First-principles data

With DFT-PBEsol, we obtain for neutral antisite cadmium on the mercury sublattice in HgCd2Se3 [P3m1, No. 156] (24-site supercell) a calculated gap between filled and empty levels of 0.000 eV.
Calculations on the (001) face of PtCoGeSi [P2_1, No. 4] (slab thickness = 11.0 Å) with MACE-MPA-0 (machine-learned potential) yield a surface energy of 0.97 J/m².
With PBEsol+D3(BJ), we obtain for MgGeBr6 [R3, No. 146] a calculated smallest direct gap of 1.370 eV.
Calculations on Al3Cu2 [P-1, No. 2] with DFT-PBEsol yield a lattice constant a of 2.801 Å, a lattice constant b of 4.715 Å and a lattice constant c of 5.813 Å.
Calculations on the (001) face of MnP-type nickel monosilicide (slab thickness = 5.6 Å) with DFT-PBEsol yield a mean distance to the nearest neighbour of 2.232 Å, a distance between the film's outermost nuclei of 4.069 Å and a shortest distance between two atoms of 2.213 Å.
Calculations on CrMgPBr [Pmm2, No. 25] with DFT-PBEsol yield a lattice constant a of 3.786 Å, a lattice constant b of 4.397 Å, a lattice constant c of 5.839 Å, a density of 3.198 g/cm³, a mean distance to the nearest neighbour of 2.440 Å and a mean distance from Br to its 4 nearest neighbours of 2.673 Å.
Calculations on SnPtSe4 [P2/m] with PBE+D3(BJ) yield a formation energy of -0.39 eV per atom.
With PBE0@PBE, we obtain for an atomically thin sheet of Sn2SeS3 [P-3m1, No. 164] (1-layer slab) an ionization energy of 7.35 eV.
With MACE-MPA-0 (machine-learned potential), we obtain for Al4Ag3 [R3m, No. 160] (remark: without LO-TO splitting) a highest zone-center phonon of 258 cm⁻¹.
With DFT-PBEsol, we obtain for an atomically thin sheet of skippenite (Bi2Se2Te) [R-3m, No. 166] (2-layer) a calculated smallest direct gap of 0.696 eV. As measured, bulk Bi2Se2Te (alloy, R-3m) has a band gap of 0.25 eV (ARPES at 10-80 K).
Calculations on a zinc atom occupying an aluminum lattice site in AlBNSb [R3m, No. 160] (25% Zn-doped) with DFT (r2SCAN) (remark: doubtful) yield a density of states within about 0.4 eV of the Fermi level of 0.092 states/eV per atom.
Calculations on a (001) thin film of AlAs (aluminum arsenide) (thickness of about 8 Å, with substitution of the outermost Al by In) with DFT-PBE yield a density of states within about 0.2 eV of the Fermi level of 0.407 states/eV per atom.
Calculations on the (0001) face of corundum-type indium oxide [R-3c, No. 167] (slab thickness = 9.8 Å) with HSE06@PBE yield a calculated band gap of 2.80 eV. In experiments on bulk In2O3 (corundum type, R-3c), the band gap is 3.0 eV (approximate).
Calculations on CdHg3S2Te2 [Cmm2] with DFT-PBE (remark: doubtful) yield a formation energy of -0.21 eV per atom.
With EAM (force field), we obtain for the (11-20) face of NiPd [R-3m, No. 166] (slab thickness = 4.0 Å) a surface energy of 1.83 J/m².
Calculations on a neutral zinc-site vacancy (site 3 of 3) in 6H-zinc sulfide [P6_3mc, No. 186] (36-site supercell) with DFT-PBEsol yield a mean outward shift of the defect site's first shell of neighbours of -0.085 Å and a largest shift of a host atom of 0.102 Å.
With DFT (r2SCAN), we obtain for a neutral carbon-site vacancy in ZrHfC2 [R-3m, No. 166] (28-site supercell) a mean outward shift of the defect site's first shell of neighbours of 0.090 Å and a largest shift of a host atom of 0.093 Å.
Calculations on a neutral N vacancy in Fe3N [P6322] (24-atom cell) with DFT-PBEsol yield a density of states within about 0.4 eV of the Fermi level of 0.962 states/eV per atom, a spin polarisation near the Fermi level of -30.68 %, a net spin moment of the cell of 35.62 μB and a largest spin moment on one atom of 2.354 μB.
Calculations on a bismuth atom occupying a germanium lattice site (site 3 of 5) in SiGe [R3m, No. 160] (substituted fraction x = 1/20) with DFT-PBEsol yield a substitution energy of 1.48 eV.
Calculations on Hg substituting for In in β-tin-type InSb [I-4m2] (under -1% of biaxial strain in the (001) plane, 12.5% Hg) with DFT-PBEsol yield a lattice constant a of 5.750 Å, a lattice constant c of 3.182 Å, a mean distance from the doped site to its 6 nearest neighbours of 3.015 Å and a change in volume per atom of -0.294 %.
Calculations on an atomically thin sheet of 2H-tungsten ditelluride [P6_3/mmc, No. 194] (1-layer slab) with optB86b-vdW yield an electron affinity of 3.73 eV.
Calculations on the (100) face of monoclinic cobalt monogermanide [C2/m, No. 12] (slab thickness = 5.7 Å) with MS2 (remark: doubtful: it includes the strain energy of another functional's geometry) yield a surface energy of 2.16 J/m².
Calculations on MoHfN2 [P-6m2, No. 187] with PET-OMAD-S (machine-learned potential) (remark: without LO-TO splitting) yield a highest zone-center phonon of 577 cm⁻¹.
With DFT (r2SCAN), we obtain for an aluminum atom occupying a carbon lattice site in Ge5C [I-4m2, No. 119] (substituted fraction x = 1/5) a lattice constant a of 3.810 Å, a lattice constant c of 16.20 Å, a mean distance from the doped site to its 4 nearest neighbours of 2.529 Å and a change in volume per atom of 3.765 %.